crystal  space group  theory  remark  result  measured
NaLi₂NpBr₈  P1̄  HSE06  -  calculated minimum direct band gap 1.23 eV  -
RbInTiF6  Cm  r2SCAN+U  -  calculated minimum direct band gap 2.92 eV  -
HfP₂O₆F₂  P3̄m1  HSE06  -  calculated minimum direct band gap 6.71 eV; calculated Eg (with SOC) 6.69 eV; calculated lowest direct bandgap including spin-orbit interaction 6.69 eV  -
MgHg2Cl6  P-1  HSE06  -  calculated minimum direct band gap 3.79 eV; calculated Eg (with SOC) 3.77 eV; calculated lowest direct bandgap including spin-orbit interaction 3.77 eV  -
TlNiGaO₄  Imma  HSE06  -  calculated minimum direct band gap 1.86 eV; calculated Eg (with SOC) 1.87 eV  -
NaNi₂RuO₆  R3  HSE06  -  calculated minimum direct band gap 2.15 eV  -
NaFeCl₃  P2₁/m  HSE06  -  calculated minimum direct band gap 3.75 eV  -
TlInF₃  I4/mmm  HSE06  -  calculated minimum direct band gap 4.43 eV; calculated Eg (with SOC) 3.64 eV; calculated lowest direct bandgap including spin-orbit interaction 4.26 eV  -
delafossite SmCuO₂  -  HSE06  4f levels left out  calculated minimum direct band gap 3.89 eV  -
BiMgIn2O6  R3  HSE06  -  calculated minimum direct band gap 1.17 eV; calculated Eg (with SOC) 0.77 eV  -
KAlGe2O6  C2/c  HSE06  -  calculated minimum direct band gap 5.36 eV; calculated Eg (with SOC) 5.30 eV  -
KMnFe₂Br₈  P1  HSE06  -  calculated minimum direct band gap 1.48 eV  -
C₂H₉N₄O₄P  Cc  HSE06  -  calculated minimum direct band gap 6.50 eV; calculated Eg (with SOC) 6.50 eV  -
PdVSe₄  Cm  HSE06  -  calculated minimum direct band gap 0.69 eV  -
BaSr(CN₂)Br₂  Cm  HSE06  -  calculated minimum direct band gap 5.38 eV; calculated Eg (with SOC) 5.04 eV  -
C₁₆H₂₂N₂  P1̄  HSE06  -  calculated minimum direct band gap 4.25 eV; calculated Eg (with SOC) 4.15 eV  -
AuIn₅Te₈  C2  r2SCAN+rVV10  -  calculated minimum direct band gap 0.37 eV; calculated Eg (with SOC) 0.24 eV  AuIn5Te8 (alloy, P-42c): band gap = 0.77 eV (UV-vis absorption)
LiTaSeS  P6₃mc  r2SCAN  -  calculated minimum direct band gap 1.71 eV; calculated Eg (with SOC) 0.76 eV  -
BiSbOS₂  P4/nmm  HSE06  -  calculated minimum direct band gap 0.48 eV; calculated Eg (with SOC) 0.35 eV; calculated lowest direct bandgap including spin-orbit interaction 0.35 eV  -
K₂UO₄  Pbam  HSE06  -  calculated minimum direct band gap 4.02 eV; calculated Eg (with SOC) 3.65 eV; calculated lowest direct bandgap including spin-orbit interaction 3.67 eV  -
InUCl6  R-3  HSE06  -  calculated minimum direct band gap 2.42 eV  -
TlNiCoCl₆  P312  HSE06  -  calculated minimum direct band gap 2.57 eV; calculated Eg (with SOC) 2.44 eV  -
Ba2AcPaN4  P2/m  HSE06  -  calculated minimum direct band gap 0.68 eV; calculated Eg (with SOC) 0.27 eV; calculated lowest direct bandgap including spin-orbit interaction 0.45 eV  -
K3Sb(NO3)3F3  Cmc21  r2SCAN  -  calculated minimum direct band gap 3.79 eV; calculated Eg (with SOC) 3.78 eV  -